Simulation summary

Ti₃Ir [Fm-3m] / r2SCAN+SOC / atomic volume 15 Å³ per atom [experimental value: Ti3Ir (Pm-3n): volume = 15.64 Å³/atom (diffraction)]
Sr2AgBi [Fm-3m] / r2SCAN+D4 / atomic volume 32 Å³ per atom
In3AlP2Sb2 [Cmm2] / r2SCAN meta-GGA / atomic volume 29 Å³ per atom
AuCu₂Zn [F222] / GGA-PBEsol / atomic volume 13 Å³ per atom
NbPdZn₂ [P4/mmm] / PET-MAD-S 1.6 (machine-learned potential) / atomic volume 15 Å³ per atom
YZrGe [P4/nmm] / PET-MAD-S 1.6 (machine-learned potential) / atomic volume 23 Å³ per atom
WNi₃Zn₂ [P4/mmm] / MACE-MPA-0 (machine-learned potential) / atomic volume 12 Å³ per atom
Sc₃Ru₄In [C2/m] / HSE06 hybrid DFT / atomic volume 16 Å³ per atom
Hf₂Mo₃Si₄ [P2₁/c] / PET-OMAD-S (machine-learned potential) / atomic volume 15 Å³ per atom
Ir₄Bi₃SbSe₄ [R3] / HSE06 hybrid DFT / atomic volume 21 Å³ per atom
zirconium disilicide [P2₁/m] / PET-OMAD-S (machine-learned potential) / atomic volume 16 Å³ per atom [experimental value: ZrSi2 (Cmcm): volume = 16.71 Å³/atom (diffraction)]
Al₆N₄AsP [Cm] / TM / atomic volume 13 Å³ per atom
LaZnSi [P6₃/mmc] / SevenNet-l3i5 (machine-learned potential) / atomic volume 23 Å³ per atom
Hf₂Ti₂Se₅Te₃ [Pm] / r2SCAN+D3(BJ) / atomic volume 26 Å³ per atom
HfAuCu4 [F-43m] / MACE-MPA-0 (machine-learned potential) / atomic volume 14 Å³ per atom
Rb2HgO2 [I4/mmm] / HSE06 hybrid DFT / atomic volume 25 Å³ per atom [experimental value: volume = 24.39 Å³/atom (diffraction)]
HgAl₄Sb₄Te [Cm] / GGA-PBEsol / atomic volume 30 Å³ per atom
SrMnF6 [R-3m] / r2SCAN+rVV10 / atomic volume 12 Å³ per atom
MgHg₂SSe₂ [P1] / GGA-PBEsol / atomic volume 27 Å³ per atom
La2InGaO6 [P21/c] / HSE06 hybrid DFT / atomic volume 13 Å³ per atom
Ag₇Cu₂ [C2/m] / EAM (force field) / atomic volume 16 Å³ per atom
Pd₁₀Au₂In₃Bi [Pmmm] / r2SCAN meta-GGA / atomic volume 17 Å³ per atom
Pt₂Pd₂Sn [C2/m] / r2SCAN meta-GGA / atomic volume 16 Å³ per atom
W₂MoCrC₃N [P1] / GGA-PBEsol / atomic volume 10 Å³ per atom